GdFeCo (space group Imma) was studied in r2SCAN, where its maximum local magnetic moment equals 7.45 μB, its magnetization equals 0.96 T, its abs(P(EF)) equals 54 % and its energy of the lowest non-ferromagnetic order relative to the ferromagnetic state equals -168 meV per magnetic atom. Within r²SCAN+U, Zn3Mn5O8 (space group R-3m) is found to have a maximum local magnetic moment of 4.26 μB, a magnetization of 0.35 T and an energy of the lowest non-ferromagnetic order relative to the ferromagnetic state of -46 meV per magnetic atom. Fe8Co3Ni (space group P-3m1) was studied in r2SCAN, where its maximum local magnetic moment equals 2.86 μB, its magnetization equals 2.41 T, its abs(P(EF)) equals 47 % and its energy of the lowest non-ferromagnetic order relative to the ferromagnetic state equals 205 meV per magnetic atom. CsNiO2 (space group P-1) was studied in r²SCAN+U, where its maximum local magnetic moment equals 0.93 μB, its magnetization equals 0.00 T and its energy of the lowest non-ferromagnetic order relative to the ferromagnetic state equals -17 meV per magnetic atom. Within r2SCAN, Ba2InUS6 (space group Pmn21) is found to have a maximum local magnetic moment of 1.19 μB, a magnetization of 0.00 T and an energy of the lowest non-ferromagnetic order relative to the ferromagnetic state of -4 meV per magnetic atom. Within r2SCAN, CoNiBe6 (space group P4/mmm) is found to have a maximum local magnetic moment of 0.92 μB, a magnetization of 0.00 T, an abs(P(EF)) of 0.00 % and an energy of the lowest non-ferromagnetic order relative to the ferromagnetic state of -27 meV per magnetic atom. Ni14O15 (space group I4/m) was studied in r2SCAN, where its maximum local magnetic moment equals 1.60 μB, its magnetization equals 0.00 T, its abs(P(EF)) equals 0.00 % and its energy of the lowest non-ferromagnetic order relative to the ferromagnetic state equals -109 meV per magnetic atom. Within r2SCAN, VCoGe (space group Pnma) is found to have a maximum local magnetic moment of 1.51 μB, a magnetization of 0.00 T, an abs(P(EF)) of 0.00 % and an energy of the lowest non-ferromagnetic order relative to the ferromagnetic state of -36 meV per magnetic atom. Within r²SCAN+U, Fe2F9 (space group R32) (remark: the magnetic order is undecided) is found to have a maximum local magnetic moment of 4.09 μB, a magnetization of 0.62 T and an energy of the lowest non-ferromagnetic order relative to the ferromagnetic state of 0.0 meV per magnetic atom. kamiokite (Fe2Mo3O8) was studied in r2SCAN, where its maximum local magnetic moment equals 3.52 μB, its magnetization equals 0.00 T and its abs(P(EF)) equals 0.00 %. As measured, Fe2Mo3O8 (P63mc) has an ordered moment of 4.6 μB (for Fe, 4.2 K, neutron powder diffraction). Mg2Ta2V2O9 (space group P-3c1) was studied in r2SCAN, where its maximum local magnetic moment equals 2.09 μB and its energy of the lowest non-ferromagnetic order relative to the ferromagnetic state equals -215 meV per magnetic atom. SnV4O9 (space group P4/n) was studied in r²SCAN+U, where its maximum local magnetic moment equals 0.70 μB, its magnetization equals 0.00 T and its energy of the lowest non-ferromagnetic order relative to the ferromagnetic state equals -5.2 meV per magnetic atom.